Co5PdAl6 (Cmmm), +1.5% uniaxial strain along [010]; PBEsol+DMFT; theoretical band gap 0.00 eV
LaO3Y (P2/c); DFT-PBEsol; volume 14.6 Å³ per atom
tetragonal scheelite BiO4V; DFT (r2SCAN); volume 12.7 Å³ per atom [lab value: BiO4V (Pbcn): volume = 13.51 Å³/atom (diffraction)]
IrPtSi2Sr2 (P-4m2); BLYP; lowest optical phonon at the zone centre (negative if imaginary) 90.09 cm⁻¹
Ga3Se2Te2 (C2/m); PET-OMat-S (machine-learned potential); lowest optical phonon at the zone centre (negative if imaginary) -45.54 cm⁻¹
Ag3PS4 (I-42m); DFT-PBEsol (remark: doubtful); hole mass (harmonic mean over directions) 0.719 m_e
Zr5MnRh4 (P4/mmm), on the lattice of Ti5MnRh4; hybrid DFT (HSE06); density of states within about 0.2 eV of the Fermi level 0.464 states/eV per atom
C2H6Hg (P21/c); DD-r2SCANH; theoretical smallest direct gap 6.946 eV
CaCuRuSi2 (I-4m2), -1.5% equibiaxial strain in (001), other strain components zero; optB88-vdW; density of states within about 0.2 eV of the Fermi level 0.542 states/eV per atom
Sr6AlInO2 (Fm-3m); DFT (r2SCAN); density of states within about 0.2 eV of the Fermi level 0.867 states/eV per atom
AlIr2SnZr2 (P-6m2); RPA@r2SCAN; energy of formation -0.75 eV per atom
CuBiTe2 (I-42d); hybrid DFT (HSE06); theoretical smallest direct gap 0.877 eV